Computed values

Formula & Symmetry & Theory & Volume [Å³ per atom] & experimental value \\
\hline
Fe3IrO6 & Ia-3 & r2SCAN & 11 & - \\
monoclinic NiTi$_2$S$_4$ (nickel titanium sulfide) & No. 12 & r2SCAN & 16 & - \\
hexagonal AuIn$_2$GaO$_5$ (gold indium gallium oxide) & No. 187 & r2SCAN & 13 & - \\
monoclinic BaSnNbN$_3$ (barium tin niobium nitride) & No. 5 & r2SCAN & 19 & - \\
trigonal Sb2 Se6 V1 & No. 162 & r2SCAN+rVV10 & 25 & - \\
trigonal TiSn$_2$As$_4$ (titanium tin arsenide) & No. 156 & r2SCAN+rVV10 & 22 & - \\
hexagonal CsNiF$_3$ & - & r2SCAN & 18 & volume = 17.60 Å³/atom (diffraction) \\
InGaO & Pbca & r2SCAN & 19 & - \\
Sc2Ag3Sb3 & P4mm & r2SCAN+rVV10 & 23 & - \\
NiAs-type VTe & - & r2SCAN+rVV10 & 23 & volume = 20.61 Å³/atom (diffraction) \\
orthorhombic V$_2$Mn$_2$C$_3$ (vanadium manganese carbide) & No. 63 & r2SCAN & 10 & - \\
LiFe(SO4)F & C2/m & r2SCAN+U & 11 & - \\